DFT results

Ag | DFT-PBE | density of electronic states g(E) within roughly 0.2 eV on either side of the Fermi level: 0.274 states/eV per atom | Fermi-surface average of vF: 13.96 10⁵ m/s | Voigt–Reuss–Hill shear modulus: 27.51 GPa | Hill Young's modulus EH: 74.98 GPa | elastic stiffness c11: 110.8 GPa | elastic stiffness c12: 81.06 GPa; vs expt.: shear modulus = 27 GPa (isotropic), Young's modulus = 79 GPa (polycrystal, 291 K, worked, static or longitudinal vibrations), C11 = 124 GPa (A1, single crystal, 298 K, adiabatic), C12 = 93.67 GPa (300 K, adiabatic)
Zr2Ti2Si3Ge [#6], [100]–[001] shear strain: +1.5% | optB88-vdW | density of electronic states g(E) within roughly 0.2 eV on either side of the Fermi level: 0.284 states/eV per atom
10H-SiC [#156], uniaxial [1-100] strain of +2%, laterally clamped | GFN1-xTB (tight binding) | elastic strain energy: 5.477 meV/atom | longitudinal stress in uniaxial tension (+) or compression (−): 7.672 GPa
NaLaZr2O6 [P4/mmm], at 9 GPa | SCAN | calculated energy gap: 3.8 eV
Fe2CoNi5 [#123] | DFT-PBE | magnetic moment per atom: 1.3 Bohr magnetons per atom
MnHfO3 [R3c] | DFT-PBE | calculated energy gap: 2.2 eV
Co4GeSi [#166] | DFT-PBEsol | magnetic moment per atom: 0.2 Bohr magnetons per atom
ZrTe2I2, 2D form | DFT-PBEsol (remark: doubtful) | electron band mass: 0.80 mₑ
SnC7 [#215] | PET-OMAD-S (machine-learned potential) | Voigt–Reuss–Hill shear modulus: 190.6 GPa | Hill Young's modulus EH: 464.4 GPa | elastic stiffness c11: 458.1 GPa | elastic stiffness c12: 182.6 GPa | elastic stiffness c44: 237.0 GPa | Hill-averaged Poisson ratio: 0.218
Rb2TiF6 [P-3m1] | LDA+U | calculated direct gap Eg,dir: 5.327 eV
Ge3Si3N8 [#9] | DFT-PBEsol | calculated direct gap Eg,dir: 3.119 eV
Ru2Co2CuAl3 [#10] | SevenNet-0 (machine-learned potential) | V/N: 13 Å^3/atom
HfVN2 [#187] | optB88-vdW | density of electronic states g(E) within roughly 0.2 eV on either side of the Fermi level: 0.474 states/eV per atom | Fermi-surface average of vF: 3.077 10⁵ m/s
MgCdIn4O8 [#216], uniaxially strained by -3% along [110] | DFT-PBEsol | elastic strain energy: 5.782 meV/atom | longitudinal stress in uniaxial tension (+) or compression (−): -4.449 GPa
SnSSe, sheet, +3% biaxial strain in its plane | DFT-HSE06 | calculated direct gap Eg,dir: 2.184 eV
MoSeTe, 2D form | HSEsol (remark: doubtful) | EA: 3.5 eV
Si [#194] | DFT-PBEsol | density of electronic states g(E) within roughly 0.2 eV on either side of the Fermi level: 0.406 states/eV per atom
La2TiScO6 [#123] | DFT-PBE | density: 5.974 g/cm³ | mean distance to the closest neighbouring atom: 2.157 Å | lattice constant a: 4.019 Å | lattice parameter c: 8.029 Å | mean bond length between the Sc site and its 6 nearest neighbours: 2.028 Å
TiVO4 [Cmmm] | DFT-PBE | density of electronic states g(E) within roughly 0.2 eV on either side of the Fermi level: 0.461 states/eV per atom | spin polarization P close to the Fermi level: 99.70 % | maximum local spin moment: 0.929 μB
Sn2Sb2Se5 [#8] | DFT-r2SCAN | lattice constant a: 13.22 Å | b-axis lattice constant: 5.865 Å | lattice parameter c: 9.381 Å | density: 5.606 g/cm³ | mean distance to the closest neighbouring atom: 2.735 Å | β (conventional cell): 134.5 deg
NaTiSi2O6 [C2/c], -0.75% uniaxial strain along [100] | DFT-PBE | V/N: 11 Å^3/atom; vs expt.: unstrained NaTiSi2O6 (C2/c): volume = 10.93 Å³/atom (220 K, diffraction)
CsLuS2O8 [#12], biaxially strained by +0.5% in the (100) plane | DFT-PBE | lattice constant a: 9.369 Å | b-axis lattice constant: 5.444 Å | lattice parameter c: 8.852 Å | density: 3.678 g/cm³ | mean distance to the closest neighbouring atom: 1.691 Å | minimum first-shell coordination distance d_min of Cs: 3.324 Å
BaSrTiPbO6 [#25], biaxially strained by +2.4% in the (001) plane | DFT-r2SCAN | electron band mass: 0.44 mₑ
GeSiO4 [#65], uniaxially strained by +2% along [100] | GLLB-SC | calculated direct gap Eg,dir: 5.423 eV